First-principles data

SrYCu2 (Amm2) by DFT-r2SCAN → cell volume per atom 25.2 Å^3/atom
Ca3PbCl8 (R-3m) by r2SCAN+rVV10 → cell volume per atom 28.0 Å^3/atom
CaAg4Au (F-43m) by DFT-r2SCAN → cell volume per atom 19.7 Å^3/atom
CsBaScBr6 (P-31c) by r2SCAN+rVV10 → cell volume per atom 41.0 Å^3/atom
Ca3Pu2ZrN6 (C2/m) by DFT-r2SCAN → cell volume per atom 14.5 Å^3/atom
SrZnNi2F8 (Cmmm) by r2SCAN+U → cell volume per atom 13.1 Å^3/atom
WCrNi14 (P4/mmm) by DFT-r2SCAN → cell volume per atom 10.9 Å^3/atom
CsHSO4 (P21/c) by DFT-r2SCAN → cell volume per atom 16.4 Å^3/atom; vs experiment: volume 16.31 Å³/atom (diffraction)